Compound, Space group, System, Functional, Result, lab value
monoclinic Pb2SrCaTe4, P2/m, -, hybrid DFT (HSE06), calculated minimum direct energy gap 2.069 eV; hole conductivity effective mass (directional harmonic mean) 0.324 m₀, -
orthorhombic Ga5Al3As8, Amm2, -, hybrid DFT (HSE06), calculated minimum direct energy gap 1.863 eV, -
monoclinic K2Li2HfS4, C2/m, fixed K2Li2HfSe4 cell, rev-vdW-DF2, calculated minimum direct energy gap 1.752 eV, -
monoclinic C28H22O2S4, P2_1/c, P = 0.5 GPa, RS-DDH, calculated minimum direct energy gap 2.151 eV, -
rhombohedral B3N2As, R32, ε_biax = -1.5% in the (0001) plane, hybrid DFT (HSE06), calculated minimum direct energy gap 2.416 eV, -
Rb2AgAuCl5F, Fmm2, -, PBEsol+D3, calculated minimum direct energy gap 0.318 eV, -
trigonal Cu3PO4, P-3m1, -, HSE06+D3(BJ), calculated minimum direct energy gap 2.382 eV, -
rhombohedral perovskite BiAlO3, -, ε_biax = +1% in the (10-10) plane, hybrid DFT (HSE06), calculated minimum direct energy gap 4.164 eV; hole conductivity effective mass (directional harmonic mean) 1.953 m₀; E_strain 1.208 meV per atom; ⟨σ_∥⟩ (tension positive) 2.094 GPa, -
tetragonal Y2SiCrO8, I-4, P = 4 GPa, hybrid DFT (HSE06), calculated minimum direct energy gap 2.129 eV; median of the optical transition energies 7.372 eV, -
orthorhombic HfTiO4, Cmmm, -, DD-PBE0, calculated minimum direct energy gap 3.783 eV, -
Al3BN4, Imm2, -, hybrid DFT (HSE06), calculated minimum direct energy gap 4.317 eV, -
wurtzite BP, P63mc, +6.75% shear strain between [1-100] and [11-20], hybrid DFT (HSE06), calculated minimum direct energy gap 2.650 eV; hole conductivity effective mass (directional harmonic mean) 0.337 m₀; E_strain 30.77 meV per atom; tangential stress 12.64 GPa, "BP (F-43m): smallest direct gap 4.25 eV (film, photo- and electroreflectance)"
rhombohedral InGaMgO4, R3m, ε_biax = -0.8% in the (0001) plane, optB88-vdW, calculated minimum direct energy gap 2.008 eV, -
double perovskite Ca3WO6, -, P = 4.5 GPa, hybrid DFT (HSE06), calculated minimum direct energy gap 4.978 eV, -
orthorhombic Al4PAs3, Amm2, fixed Ga4PAs3 cell, hybrid DFT (HSE06), calculated minimum direct energy gap 2.189 eV, -
triclinic C6H10Cl4N4Pd, P-1, -, RS-DDH, calculated minimum direct energy gap 5.064 eV, -